Simulation summary

r2SCAN meta-GGA gives half-Heusler YNiBi [F-43m] a position of the strongest Raman peak of 148 cm⁻¹, an area percentage of the strongest Raman peak of 91, a scattering efficiency per unit path length and solid angle of the strongest Raman peak of 45000 ×10⁻⁹ per cm per sr, a combined scattering efficiency of all Raman-active modes of 50000 ×10⁻⁹ per cm per sr and an average high-frequency dielectric constant ε∞ of 19.65.

r²SCAN+rVV10 and r²SCAN predicts that LaPS4 [I41/acd] has a position of the strongest Raman peak of 424 cm⁻¹, an area percentage of the strongest Raman peak of 35, a scattering efficiency per unit path length and solid angle of the strongest Raman peak of 1200 ×10⁻⁹ per cm per sr, a combined scattering efficiency of all Raman-active modes of 3400 ×10⁻⁹ per cm per sr and an average high-frequency dielectric constant ε∞ of 5.23.

r²SCAN+rVV10 and r²SCAN predicts that CdMg4Te5 [P3m1] has a position of the strongest Raman peak of 141 cm⁻¹, an area percentage of the strongest Raman peak of 25, a scattering efficiency per unit path length and solid angle of the strongest Raman peak of 20 ×10⁻⁹ per cm per sr, a combined scattering efficiency of all Raman-active modes of 81 ×10⁻⁹ per cm per sr and an average high-frequency dielectric constant ε∞ of 5.37.

When ZnS (F-43m) is measured, the electronic permittivity is 5.13. r2SCAN meta-GGA gives zinc monosulfide [P3m1] a position of the strongest Raman peak of 274 cm⁻¹, an area percentage of the strongest Raman peak of 21, a scattering efficiency per unit path length and solid angle of the strongest Raman peak of 8.4 ×10⁻⁹ per cm per sr, a combined scattering efficiency of all Raman-active modes of 40 ×10⁻⁹ per cm per sr and an average high-frequency dielectric constant ε∞ of 5.41.

r2SCAN meta-GGA gives BeSiAsP [I212121] a position of the strongest Raman peak of 298 cm⁻¹, an area percentage of the strongest Raman peak of 14, a scattering efficiency per unit path length and solid angle of the strongest Raman peak of 800 ×10⁻⁹ per cm per sr, a combined scattering efficiency of all Raman-active modes of 5800 ×10⁻⁹ per cm per sr and an average high-frequency dielectric constant ε∞ of 9.16.

r²SCAN+rVV10 and r²SCAN predicts that boron trisulfide [P21/c] has a position of the strongest Raman peak of 72 cm⁻¹, an area percentage of the strongest Raman peak of 19, a scattering efficiency per unit path length and solid angle of the strongest Raman peak of 300 ×10⁻⁹ per cm per sr, a combined scattering efficiency of all Raman-active modes of 1600 ×10⁻⁹ per cm per sr and an average high-frequency dielectric constant ε∞ of 4.45.

r2SCAN meta-GGA gives Cu2AgPS4 [I-42m] a position of the strongest Raman peak of 381 cm⁻¹, an area percentage of the strongest Raman peak of 46, a scattering efficiency per unit path length and solid angle of the strongest Raman peak of 11000 ×10⁻⁹ per cm per sr, a combined scattering efficiency of all Raman-active modes of 24000 ×10⁻⁹ per cm per sr and an average high-frequency dielectric constant ε∞ of 8.01.

r2SCAN meta-GGA gives zinc blende GeSi a position of the strongest Raman peak of 416 cm⁻¹, an area percentage of the strongest Raman peak of 100, a scattering efficiency per unit path length and solid angle of the strongest Raman peak of 11000 ×10⁻⁹ per cm per sr, a combined scattering efficiency of all Raman-active modes of 11000 ×10⁻⁹ per cm per sr and an average high-frequency dielectric constant ε∞ of 12.95.

r2SCAN meta-GGA predicts that Mg2ZnS3 [Cc] has a position of the strongest Raman peak of 106 cm⁻¹, an area percentage of the strongest Raman peak of 24, a scattering efficiency per unit path length and solid angle of the strongest Raman peak of 9.8 ×10⁻⁹ per cm per sr, a combined scattering efficiency of all Raman-active modes of 42 ×10⁻⁹ per cm per sr and an average high-frequency dielectric constant ε∞ of 4.24.

r2SCAN meta-GGA gives Ba4MgSi2N6 [Fddd] a position of the strongest Raman peak of 125 cm⁻¹, an area percentage of the strongest Raman peak of 13, a scattering efficiency per unit path length and solid angle of the strongest Raman peak of 150 ×10⁻⁹ per cm per sr, a combined scattering efficiency of all Raman-active modes of 1200 ×10⁻⁹ per cm per sr and an average high-frequency dielectric constant ε∞ of 5.43.

r2SCAN meta-GGA predicts that Al4GaP5 [Imm2] has a position of the strongest Raman peak of 436 cm⁻¹, an area percentage of the strongest Raman peak of 12, a scattering efficiency per unit path length and solid angle of the strongest Raman peak of 54 ×10⁻⁹ per cm per sr, a combined scattering efficiency of all Raman-active modes of 440 ×10⁻⁹ per cm per sr and an average high-frequency dielectric constant ε∞ of 7.70.

r²SCAN+rVV10 and r²SCAN predicts that CdCl2-type cadmium dibromide [R-3m] has a position of the strongest Raman peak of 149 cm⁻¹, an area percentage of the strongest Raman peak of 69, a scattering efficiency per unit path length and solid angle of the strongest Raman peak of 540 ×10⁻⁹ per cm per sr, a combined scattering efficiency of all Raman-active modes of 780 ×10⁻⁹ per cm per sr and an average high-frequency dielectric constant ε∞ of 3.83.

r2SCAN meta-GGA gives CaP [P-6m2] a position of the strongest Raman peak of 332 cm⁻¹, an area percentage of the strongest Raman peak of 97, a scattering efficiency per unit path length and solid angle of the strongest Raman peak of 33000 ×10⁻⁹ per cm per sr, a combined scattering efficiency of all Raman-active modes of 34000 ×10⁻⁹ per cm per sr and an average high-frequency dielectric constant ε∞ of 7.53.

r²SCAN+rVV10 and r²SCAN predicts that AlIn4AgSe8 [P-42m] has a position of the strongest Raman peak of 159 cm⁻¹, an area percentage of the strongest Raman peak of 22, a scattering efficiency per unit path length and solid angle of the strongest Raman peak of 2900 ×10⁻⁹ per cm per sr, a combined scattering efficiency of all Raman-active modes of 13000 ×10⁻⁹ per cm per sr and an average high-frequency dielectric constant ε∞ of 6.91.

r2SCAN meta-GGA gives Sr4LiSi4N8F [P4nc] a position of the strongest Raman peak of 235 cm⁻¹, an area percentage of the strongest Raman peak of 11, a scattering efficiency per unit path length and solid angle of the strongest Raman peak of 20 ×10⁻⁹ per cm per sr, a combined scattering efficiency of all Raman-active modes of 180 ×10⁻⁹ per cm per sr and an average high-frequency dielectric constant ε∞ of 4.21.

r2SCAN meta-GGA gives InMgAg2F7 weberite a position of the strongest Raman peak of 534 cm⁻¹, an area percentage of the strongest Raman peak of 45, a scattering efficiency per unit path length and solid angle of the strongest Raman peak of 32 ×10⁻⁹ per cm per sr, a combined scattering efficiency of all Raman-active modes of 70 ×10⁻⁹ per cm per sr and an average high-frequency dielectric constant ε∞ of 2.48.

r²SCAN+rVV10 and r²SCAN gives MgCa2SbAs [Cmc21] a position of the strongest Raman peak of 136 cm⁻¹, an area percentage of the strongest Raman peak of 17, a scattering efficiency per unit path length and solid angle of the strongest Raman peak of 510 ×10⁻⁹ per cm per sr, a combined scattering efficiency of all Raman-active modes of 3100 ×10⁻⁹ per cm per sr and an average high-frequency dielectric constant ε∞ of 8.41.

r2SCAN meta-GGA predicts that Sn2NiFeNb2 [I-42d] has a position of the strongest Raman peak of 206 cm⁻¹, an area percentage of the strongest Raman peak of 38, a scattering efficiency per unit path length and solid angle of the strongest Raman peak of 10000 ×10⁻⁹ per cm per sr, a combined scattering efficiency of all Raman-active modes of 27000 ×10⁻⁹ per cm per sr and an average high-frequency dielectric constant ε∞ of 24.25.

r²SCAN+rVV10 and r²SCAN predicts that TbCsSiS4 [P212121] has a position of the strongest Raman peak of 407 cm⁻¹, an area percentage of the strongest Raman peak of 37, a scattering efficiency per unit path length and solid angle of the strongest Raman peak of 320 ×10⁻⁹ per cm per sr, a combined scattering efficiency of all Raman-active modes of 880 ×10⁻⁹ per cm per sr and an average high-frequency dielectric constant ε∞ of 4.33.

r²SCAN+rVV10 and r²SCAN predicts that ZnGa2TeSe3 [P1] has a position of the strongest Raman peak of 136 cm⁻¹, an area percentage of the strongest Raman peak of 42, a scattering efficiency per unit path length and solid angle of the strongest Raman peak of 3600 ×10⁻⁹ per cm per sr, a combined scattering efficiency of all Raman-active modes of 8500 ×10⁻⁹ per cm per sr and an average high-frequency dielectric constant ε∞ of 7.42.

r2SCAN meta-GGA predicts that La4CaSi3O13 [P63] has a position of the strongest Raman peak of 382 cm⁻¹, an area percentage of the strongest Raman peak of 15, a scattering efficiency per unit path length and solid angle of the strongest Raman peak of 43 ×10⁻⁹ per cm per sr, a combined scattering efficiency of all Raman-active modes of 280 ×10⁻⁹ per cm per sr and an average high-frequency dielectric constant ε∞ of 3.54.

r2SCAN meta-GGA gives MgSnB2O6 [R-3] a position of the strongest Raman peak of 476 cm⁻¹, an area percentage of the strongest Raman peak of 75, a scattering efficiency per unit path length and solid angle of the strongest Raman peak of 130 ×10⁻⁹ per cm per sr, a combined scattering efficiency of all Raman-active modes of 170 ×10⁻⁹ per cm per sr and an average high-frequency dielectric constant ε∞ of 3.17.

r2SCAN meta-GGA predicts that thallium(I) orthovanadate [Imm2] has a position of the strongest Raman peak of 299 cm⁻¹, an area percentage of the strongest Raman peak of 27, a scattering efficiency per unit path length and solid angle of the strongest Raman peak of 520 ×10⁻⁹ per cm per sr, a combined scattering efficiency of all Raman-active modes of 1900 ×10⁻⁹ per cm per sr and an average high-frequency dielectric constant ε∞ of 5.20.

r2SCAN meta-GGA predicts that GaZnON [Pca21] has a position of the strongest Raman peak of 248 cm⁻¹, an area percentage of the strongest Raman peak of 41, a scattering efficiency per unit path length and solid angle of the strongest Raman peak of 120 ×10⁻⁹ per cm per sr, a combined scattering efficiency of all Raman-active modes of 290 ×10⁻⁹ per cm per sr and an average high-frequency dielectric constant ε∞ of 4.84.